Simulation summary

[DFT-PBEsol] SnPbSSe (R3m, #160), at p = 0.5 GPa (remark: without LO-TO splitting): highest optical phonon frequency at Γ = 227 cm^-1
[rev-vdW-DF2] ZrLi2I6 (R-3, #148): computed smallest direct gap = 1.798 eV
[DFT (LDA)] Zr2PtSi2 (Immm): E_f = -1.12 eV per atom
[r²SCAN+rVV10] InZnCaBa (F-43m, #216): E_f = -0.34 eV per atom
[DFT-PBEsol] InIrS (Pmn2_1, #31): isotropic aggregate VS = 2.614 km/s, Debye temperature derived from elastic moduli = 330.4 K
[mTASK] ZnTe: computed band gap = 2.66 eV; vs measured: band gap = 2.26 eV
[DFT-HSE06] AlCuRh2 (Fm-3m, #225): minimum optical phonon frequency ω_min at the Γ point (imaginary modes negative) = 192.3 cm^-1
[r²SCAN+rVV10] Co2VTiSb2 (P-4m2, #115): net spin moment = 0.17 Bohr magnetons per atom
[DFT-PBEsol] Cs2Li2SeTe (P4mm): hole eff. mass (directional harmonic avg.) = 0.800 m_0, Hill shear modulus = 11.08 GPa, isotropic Young's modulus in the Voigt–Reuss–Hill (VRH) scheme = 27.77 GPa, elastic stiffness constant C11 = 36.33 GPa, elastic stiffness constant C12 = 8.55 GPa
[DFT-r2SCAN] AlB2As3 (P3m1): minimum optical phonon frequency ω_min at the Γ point (imaginary modes negative) = 83.31 cm^-1
[DFT-r2SCAN] Hf2CSn MAX phase: length of lattice vector a = 3.334 Å, unit-cell parameter c = 14.39 Å, ρ_calc = 11.69 g/cc, average nearest-neighbor distance = 2.475 Å, distance from hafnium to the closest atom in its first coordination shell = 2.281 Å, d_max from Hf to its first coordination shell = 2.281 Å; vs measured: a = 3.32, c = 14.388 Å, density = 11.8 g/cm³ (theoretical density from lattice parameters)
[DFT-r2SCAN] BiCdRbI6 (P312, #149), at p = 6 GPa: computed band gap = 2.84 eV